ZrSiSe₄ [P6₃/mmc] | r2SCAN+rVV10 | ρ_calc: 4.67 g/cm³ | E_compound − E_competing phases: 187 meV/atom | cohesive energy Ec: 4.45 eV per atom
cesium tantalum sulfide CsTaS₄ [P2₁] | G₀W₀@r2SCAN | smallest vertical quasi-particle gap at the G₀W₀ level with an r²SCAN reference: 2.91 eV | direct QP gap minus fundamental QP gap (G_0W_0 from r2SCAN): 0.05 eV
CuZnIn [Imma] | r2SCAN+rVV10 | formation energy per atom: -0.01 eV per atom
SnSiF [P2] | r2SCAN+rVV10 | magnetic moment per atom: 0.00 μB/atom
AgCuPdO2 [C2/m] | r2SCAN meta-GGA | magnetic moment per atom: 0.00 μB/atom
silver gallium aluminum oxide Ag₂GaAlO₄ [P2₁/m] | r2SCAN meta-GGA | average volume per atom: 11.5 Å³ per atom
nickel titanium niobium nitride NiTi₂NbN₅ [C2/m] | r2SCAN meta-GGA | average volume per atom: 10.9 Å³ per atom
yttrium chromium telluride Y₆CrTe₂ [P6̄2m], (101̄0)-oriented surface | r2SCAN meta-GGA | electron work function: 3.05 eV
intermetallic Pt₂CuAl [I4/mmm] | r2SCAN meta-GGA | formation energy per atom: -0.76 eV per atom
intermetallic ZrCo₃Rh₄ [I4/mmm], double counting: fixed, bands: r2scan, kelvin: 600 | r2SCAN+DMFT at 600 K with a fixed double counting, paramagnetic | paramagnetic DMFT band gap: 0.0 eV | largest dynamically screened local magnetic moment along a single axis in the paramagnetic phase (DMFT): 0.77 μ_B | largest DMFT instantaneous on-site magnetic moment (z component): 1.64 μ_B
Ca3CSe [Imm2] | r2SCAN meta-GGA | formation energy per atom: -0.85 eV per atom
Cd2Sc2O5 [C2/m] | r2SCAN+rVV10 | calculated Eg: 1.70 eV
Sc₂GeS₅ [C2/c] | r2SCAN+rVV10 | formation energy per atom: -1.42 eV per atom
intermetallic Ti₂NbSn [P4₂/mmc], (112)-oriented surface | r2SCAN meta-GGA | surface energy per unit area: 1.79 J m-2
titanium tin arsenide TiSn₂As₄ [R3̄m] | r2SCAN+rVV10 | magnetic moment per atom: 0.00 μB/atom
intermetallic MnCo₃ [Immm] | r2SCAN meta-GGA | average volume per atom: 11.5 Å³ per atom
Te₂S₆ [Fddd], spin polarization neglected | r2SCAN+rVV10 | ρ_calc: 3.18 g/cm³ | cohesive energy Ec: 2.87 eV per atom
intermetallic Hf₂Re₅Al₃ [R3̄m] | r2SCAN meta-GGA | magnetic moment per atom: 0.00 μB/atom
intermetallic Hf₂V₅Ni₃ [P2₁/m] | r2SCAN meta-GGA (remark: the magnetic order is undecided) | maximum local magnetic moment: 1.46 μ_B | Js: 0.00 T | abs((N_↑ − N_↓)/(N_↑ + N_↓)) at EF: 0.00 %
zinc nickel sulfide ZnNi₃S₄ [R3m] | r2SCAN+rVV10 | ρ_calc: 5.18 g/cm³ | E_compound − E_competing phases: 162 meV/atom | cohesive energy Ec: 4.05 eV per atom | density of states at the Fermi level: 0.49 per eV per atom
intermetallic ScFe₄Ga₈ [I4/mmm], double counting: fixed, bands: r2scan, kelvin: 600 | r2SCAN+DMFT at 600 K with a fixed double counting | magnetic-ion character at the poorer band edge in DMFT, set to 0 if gapless or if a wide band determines the gap: 0.00 %
SnO₆N₂ [Pca2₁] | r2SCAN+rVV10 | magnetic moment per atom: 0.00 μB/atom
chromium beryllium carbide Cr₃Be₃C [Fd3̄m] | r2SCAN meta-GGA | formation energy per atom: -0.10 eV per atom
YNiRuIrPdZn [Pm] | r2SCAN meta-GGA | average volume per atom: 16.3 Å³ per atom
neodymium iron cobalt silicide Nd₂Fe₃CoSi₄ [C222] | r2SCAN meta-GGA (remark: 4f moments left out; the magnetic order is undecided) | magnetic moment per atom: 0.05 μB/atom
intermetallic Ti₃OsIr [P4/mmm] | r2SCAN meta-GGA | ρ_calc: 11.66 g/cm³ | E_compound − E_competing phases: 7 meV/atom | cohesive energy Ec: 6.64 eV per atom | density of states at the Fermi level: 0.29 per eV per atom
Mn₄O₈H₃ [Cm] | r2SCANh | average volume per atom: 8.5 Å³ per atom
TaC2O6 [P-1] | r2SCAN+rVV10 | ρ_calc: 4.17 g/cm³ | E_compound − E_competing phases: 114 meV/atom | cohesive energy Ec: 6.45 eV per atom
copper aluminum phosphide Cu₄AlP₂ [R3̄m] | r2SCAN+rVV10 | calculated Eg: 0.00 eV
chromium tin telluride Cr₂SnTe₅ [P2₁/m] | r2SCAN+rVV10 | formation energy per atom: -0.32 eV per atom
yttrium indium nitride YIn₂N₃ [R3m] | r2SCAN meta-GGA | calculated Eg: 0.92 eV
vanadium nitride VN [P6₃/mmc] | r2SCAN meta-GGA | average volume per atom: 8.8 Å³ per atom [measured: VN (Fm-3m): volume = 8.79 Å³/atom (diffraction)]